Task: estimate the AM05 result for Ba1 O2 Sr1 (P$\bar{6}$m2, no. 187) (uniaxially strained by +1% along [11$\bar{2}$0]).
Answer: volume 18.6 Å³/atom

Task: estimate the PET-OMat-S (machine-learned potential) result for Fe6 Ni1 Pt1 (I4/mmm, no. 139).
Answer: volume 12.4 Å³/atom

Task: estimate the vdW-DF2 result for Ca1 Se2 Y1 (R$\bar{3}$m, no. 166) ((0001) in-plane biaxial strain of +4.5%).
Answer: volume 28.0 Å³/atom

Q: What does rev-vdW-DF2 give for Sc2GeAt2 (R-3m) (-3% biaxial strain in the (0001) plane)?
A: The volume is 28.2 Å³/atom.

Task: estimate the DFT (LDA) result for Al4 Fe5 Mn1 (P4/mmm, no. 123) (remark: doubtful).
Answer: volume 10.9 Å³/atom

Q: What does r²SCAN+D3(BJ) give for InSe (C2/m) (-1.5% biaxial strain in the (100) plane) (remark: doubtful: it relaxed to a cell whose proportions differ from the given one's by over 8%)?
A: The volume is 26.2 Å³/atom.

Task: estimate the DFT-PBEsol result for Fe8 V1 (I4/mmm, no. 139) (remark: doubtful).
Answer: volume 11.0 Å³/atom

Measurements on C4H5NO4S (P-1) find a volume of 10.29 Å³/atom (150 K, diffraction).
Q: What does PET-OMat-S+D3(BJ) (machine-learned potential) give for C4H5NO4S (P-1)?
A: The volume is 10.3 Å³/atom.